DFT results

Within PBEsol, Al4Ni5W (P4/mmm) (+3% biaxial strain in the (001) plane) is found to have a volume of 12.1 A^3/atom.

BV2 (I4/mcm) was studied in PET-OMAD-S (machine-learned potential), where its volume equals 10.3 A^3/atom.

Cd5STe4 (Imm2) was studied in PET-OMat-S+D3(BJ) (machine-learned potential), where its volume equals 32.5 A^3/atom.

Within HSE06, Y5ScNi2Zn4 (C2/m) (+2% biaxial strain in the (001) plane) is found to have a volume of 21.6 A^3/atom.

LiRuSiTa (F-43m) was studied in r2SCAN0, where its volume equals 13.3 A^3/atom.

Within r2SCAN, Pd2Ta5 (I4/mmm) is found to have a volume of 17.1 A^3/atom.

rhombohedral BiFeO3 (-2% biaxial strain in the (11-20) plane) was studied in HSE06, where its volume equals 12.2 A^3/atom. In experiments on unstrained BiFeO3 (R3c), the volume is 12.36 Å³/atom (296 K, diffraction).

Within MACE-MPA-0 (machine-learned potential), Ba2O4Ta (I4/mmm) is found to have a volume of 16.9 A^3/atom.

Within PBEsol, CuO3Sn (R-3) is found to have a volume of 11.3 A^3/atom.

SiSn (P63mc) (+2% biaxial strain in the (0001) plane) was studied in r2SCAN, where its volume equals 28.1 A^3/atom.

Within r2SCAN, AgAlY (C2/m) is found to have a volume of 21.5 A^3/atom.

CoCu4Ni5 (P4/mmm) was studied in EAM (force field), where its volume equals 11.3 A^3/atom.

Be4CsP3 (P4/mmm) was studied in WC, where its volume equals 16.7 A^3/atom.

Within PET-OMat-S+D3(BJ) (machine-learned potential), titanite-type CaSi2O5 (C2/c) is found to have a volume of 10.1 A^3/atom. Experiment gives CaSi2O5 (C2/c) a volume of 10.00 Å³/atom (diffraction).

Within MACE-MPA-0 (machine-learned potential), Pb2Si3Sn3 (P3m1) is found to have a volume of 30.7 A^3/atom.

Ti8FeCo3In4 (P1) (at 8 GPa) was studied in HSE06, where its volume equals 15.6 A^3/atom.

CuF6InRb (P-31c) was studied in r2SCAN, where its volume equals 17.5 A^3/atom.

Within r2SCAN, Cu2S4SnZn (Ama2) is found to have a volume of 20.0 A^3/atom. Experiment gives Cu2S4SnZn (I-4) a volume of 20.02 Å³/atom (293 K, diffraction).

AlAs3Ga4N2 (R3m) was studied in PET-MAD-S 1.6 (machine-learned potential), where its volume equals 17.6 A^3/atom.

chalcopyrite CdP2Sn (I-42d) (-1% biaxial strain in the (100) plane) was studied in HSE06, where its volume equals 25.2 A^3/atom.

C18H10Cl2O2S2 (P-1) was studied in rVV10, where its volume equals 10.9 A^3/atom. Measurements on it find a volume of 11.20 Å³/atom (130 K, diffraction).

GeSc4Te3 (Pm-3m) was studied in MS-B86bl, where its volume equals 24.4 A^3/atom.

Within PBEsol, GeO6TaY (P312) (-2% biaxial strain in the (0001) plane) is found to have a volume of 11.9 A^3/atom.

Within optB88-vdW, GaInS3 (P63/mmc) is found to have a volume of 21.9 A^3/atom.